TiCo5 (Cmmm, no. 65) / DFT-r2SCAN / ħω_p (intraband, unscreened): 4.34 eV / minimum Drude plasma frequency over polarization directions: 3.46 eV / position of the lowest plasmon resonance: 12.44 eV / solar absorptivity of the opaque material: 38 % / light transmittance τ_v of a 10 nm layer: 14 % / hyperbolic spectral bandwidth Δ(ħω): 0.00 eV
C3H5F5O2S (P21/c) / r2SCAN+rVV10 / V/N: 9.4 Å3/atom [observed: volume = 10.64 Å³/atom (290 K, diffraction)]